tetragonal NbOCl3 (niobium oxytrichloride) (space group P4_2/mnm), at a pressure of 4.5 GPa by r2SCAN+D3(BJ) → volume change -13.53 %
tetragonal GeSi4C5 (space group I-4) by PET-MAD-S 1.6 (machine-learned potential) (remark: without LO-TO splitting) → highest-frequency Γ mode without LO–TO splitting 830 cm^-1
tetragonal MnCoPd3Ni3 (space group P-4m2) by SevenNet-l3i5 (machine-learned potential) → arithmetic mean of the Voigt and Reuss shear moduli 65.67 GPa, VRH Young's modulus 175.4 GPa, c11 228.3 GPa, c12 145.9 GPa, c13 153.9 GPa, c33 238.8 GPa
tetragonal ScPb2NbO6 (space group P4/mmm) by hybrid DFT (HSE06) → calculated band gap 2.42 eV; vs experiment: ScPb2NbO6 (alloy, Pm-3m): band gap 3.2 eV (optical absorption edge)
rhombohedral Zr2MoNb2N5 (space group R3m) by WC → E_f -1.51 eV atom⁻¹
β-InGaO3, -1.5% axial strain in the [010] direction by DFT (PBEsol) → ΔE vs. the undeformed cell 1.930 meV per atom, uniaxial stress (+ tensile, − compressive) -3.361 GPa
TiTaSiGe (space group Pmmn), +1.2% biaxial strain in the (100) plane by DFT (r2SCAN) → mean atomic volume 15.9 Å³ per atom
TlGaSe2 (thallium gallium diselenide), two-dimensional structure by HSE06@PBE → calculated band gap 1.56 eV